tetragonal thallium monoselenide, (1 0 1)-oriented surface, 5.4 Å film by MACE-MPA-0 (machine-learned potential) => specific surface energy 0.2 J/m2
Mg<sub>2</sub>CdZnTe<sub>2</sub>O<sub>2</sub> (#6) by GGA-PBEsol => calculated band-gap energy 0.0 eV
YAlO3 (R32), neutral Y interstitial, 40-atom cell, from the pure elements by LDA (remark: doubtful: it includes the strain energy of another functional's geometry) => E<sub>form</sub> 2.3 eV
magnesium thioindate (#141), arsenic on the sulfur site (As<sub>S</sub>), 1 in 16 by GGA-PBE (remark: doubtful) => net magnetic moment of the simulation cell (spin only) 0.330 Bohr magnetons, maximum spin magnetic moment on a single atom 0.181 Bohr magnetons
γ-gallium(II) selenide (#160), 2D slab, 2 layers by HSE06@PBE => ionisation energy 5.8 eV [experiment: GaSe (P-6m2): ionisation energy = 5.4 eV (ultraviolet photoemission in ultrahigh vacuum)]
L12 Fe<sub>3</sub>Ni by GGA-PBE (remark: doubtful) => average v<sub>F</sub> 2.572 10⁵ m/s
Mg<sub>2</sub>STe (#8), (0 1 0)-oriented surface, 6.5 Å film by GGA-PBE => mean distance to the closest neighbouring atom 2.505 Å, height difference between the highest and lowest nuclei in the film 4.971 Å, shortest interatomic distance 2.371 Å
SnSi<sub>6</sub>Ge<sub>7</sub> (#146), neutral tin on the silicon site (Sn<sub>Si</sub>) (site 1 of 2), 28-atom cell, from the pure elements by AM05 (remark: doubtful: it includes the strain energy of another functional's geometry) => E<sub>form</sub> 0.2 eV